First-principles data

According to DFT (PBEsol), Zr2NiAu (space group Pmc21, No. 26) has a density of states within about 0.2 eV of the Fermi energy of 0.957 states/eV per atom.
At the DFT (PBEsol) level, FePdS2 (space group P-6m2, No. 187) (external pressure of 4 GPa) shows a density of states within about 0.2 eV of the Fermi energy of 0.848 states/eV per atom, an avg. Fermi velocity vF of 2.574 10⁵ m/s, a spin polarisation in the vicinity of the Fermi level of -22.93 %, a highest spin moment of any atom of 0.803 μ_B, a magnetocrystalline anisotropy constant K (K > 0 for an easy axis) of -0.383 MJ/m³ and an orbital moment of the most magnetic element of 0.045 μ_B.
According to DFT (PBEsol), NbAuIn (space group P63/mmc, No. 194) (cell parameters taken from NbAuAl) has a density of states within about 0.2 eV of the Fermi energy of 0.700 states/eV per atom, a polycrystalline shear modulus in the Voigt-Reuss-Hill approximation of 95.00 GPa, a VRH Young's modulus of 254.1 GPa, an elastic stiffness c11 of 434.8 GPa, an elastic stiffness c12 of 260.4 GPa and an elastic stiffness c13 of 163.3 GPa.
At the r2SCAN meta-GGA level, Fe5RhCu2 (space group I4/mmm, No. 139) shows a density of states within about 0.2 eV of the Fermi energy of 0.691 states/eV per atom, a spin polarisation in the vicinity of the Fermi level of -56.95 % and a highest spin moment of any atom of 2.864 μ_B.
According to r2SCAN-L, C15 HfMo2 has a density of states within about 0.2 eV of the Fermi energy of 0.530 states/eV per atom.
At the r2SCAN meta-GGA level, Ag2CoNiAl4 (space group P4mm, No. 99) (cell parameters taken from Ru2CoNiAl4) shows a density of states within about 0.2 eV of the Fermi energy of 0.208 states/eV per atom, a spin polarisation in the vicinity of the Fermi level of 10.28 %, a polycrystalline shear modulus in the Voigt-Reuss-Hill approximation of 89.43 GPa, a VRH Young's modulus of 236.1 GPa, an elastic stiffness c11 of 272.1 GPa and an elastic stiffness c12 of 189.2 GPa.
According to HSE12s, Nb2BiS6 (space group C2/m, No. 12) has a density of states within about 0.2 eV of the Fermi energy of 0.097 states/eV per atom.
According to HSE12s, Pt2CuAgGa4 (space group Pm, No. 6) has a density of states within about 0.2 eV of the Fermi energy of 0.220 states/eV per atom.
According to BEEF-vdW, EuCuAs (space group I41md) has a density of states within about 0.2 eV of the Fermi energy of 1.196 states/eV per atom, a spin polarisation in the vicinity of the Fermi level of 98.86 % and a highest spin moment of any atom of 6.575 μ_B. Experiment gives EuCuAs (hexagonal BeZrSi-type, P63/mmc) an ordered moment of 6.95 μB (for Eu, 1.5 K, powder neutron diffraction).
According to LAK, Ti2PSb (space group P63/mmc, No. 194) has a density of states within about 0.2 eV of the Fermi energy of 0.357 states/eV per atom.
At the vdW-DF-C09 level, Ta2GaSi (space group P63/mmc, No. 194) shows a density of states within about 0.2 eV of the Fermi energy of 0.549 states/eV per atom.
At the SCAN level, CaRh2O6 (space group P-31m, No. 162) (cell parameters taken from SrRh2O6) (remark: doubtful: the average over energy may be far from the value at the Fermi level itself, and can even change the other way) shows a density of states within about 0.2 eV of the Fermi energy of 0.511 states/eV per atom.
At the r2SCAN meta-GGA level, Ca3MgSi6 (space group Pm, No. 6) shows a density of states within about 0.2 eV of the Fermi energy of 0.129 states/eV per atom.
According to r2SCAN meta-GGA, Pt4B (space group R-3m, No. 166) has a density of states within about 0.2 eV of the Fermi energy of 0.605 states/eV per atom.
At the TPSS level, MoPd (space group Pmma, No. 51) ((100) biaxial strain, ε = +4.5%) shows a density of states within about 0.2 eV of the Fermi energy of 0.885 states/eV per atom and an avg. Fermi velocity vF of 3.341 10⁵ m/s.
According to optB88-vdW, SrCuSn2Ge (space group I4mm, No. 107) has a density of states within about 0.2 eV of the Fermi energy of 0.279 states/eV per atom.
At the GAM level, Ni4InSn2Sb (space group I4/mmm, No. 139) shows a density of states within about 0.2 eV of the Fermi energy of 0.638 states/eV per atom.
At the rev-vdW-DF2 level, W3Au (space group Pm-3n, No. 223) (ε_[111] = +0.8%, uniaxial) (remark: doubtful) shows a density of states within about 0.2 eV of the Fermi energy of 0.638 states/eV per atom.
According to r2SCAN meta-GGA, Ba2Cu2PAs (space group P-6m2, No. 187) ((10-10) biaxial strain, ε = +3%) has a density of states within about 0.2 eV of the Fermi energy of 0.129 states/eV per atom and an avg. in-plane stress (+ = tension) of 3.319 GPa.
According to DFT (PBEsol), Sb2Te3 (space group I41md) has a density of states within about 0.2 eV of the Fermi energy of 0.202 states/eV per atom.
According to r2SCAN meta-GGA, Hf2TaS5Te (space group P3m1, No. 156) has a density of states within about 0.2 eV of the Fermi energy of 0.343 states/eV per atom.
At the r2SCAN meta-GGA level, Cr4Mo3 (space group C2/m, No. 12) shows a density of states within about 0.2 eV of the Fermi energy of 0.686 states/eV per atom.
According to r2SCAN meta-GGA, TiMoCo6 (space group Fm-3m, No. 225) has a density of states within about 0.2 eV of the Fermi energy of 0.753 states/eV per atom, a polycrystalline shear modulus in the Voigt-Reuss-Hill approximation of 153.2 GPa, a VRH Young's modulus of 385.0 GPa, an elastic stiffness c11 of 410.9 GPa, an elastic stiffness c12 of 190.2 GPa and an elastic stiffness c44 of 190.8 GPa.
According to SCAN, BaPd2Sb2 (space group I4/mmm, No. 139) (under uniaxial strain of +3.6% in the [100] direction, other dimensions fixed) has a density of states within about 0.2 eV of the Fermi energy of 0.420 states/eV per atom.